Calculated properties

CuAlO$_2$ (cuprous aluminate) (space group Pna2$_1$, No. 33), (100) face, 5.2-Å-thick slab | PBEsol+U | calculated band gap: 1.32 eV
AcN (actinium nitride) (space group P6$_3$mc, No. 186), (10$\bar{1}$0) face, 14.7-Å-thick slab | r2SCAN meta-GGA | calculated band gap: 0.21 eV
ZnO (zinc oxide) (space group F$\bar{4}$3m, No. 216) | HSE06 hybrid DFT | calculated band gap: 2.28 eV; vs experimental value: band gap 3.27 eV (zinc blende)
HfGeTe$_4$(110) slab (space group Cmc2$_1$, No. 36), 3.8-Å-thick slab | HSE06@PBE | calculated band gap: 2.00 eV; vs experimental value: bulk HfGeTe4 (Cmc21): optical gap 0.6 eV (assuming an indirect gap, at room temperature, from a Tauc plot of absorption)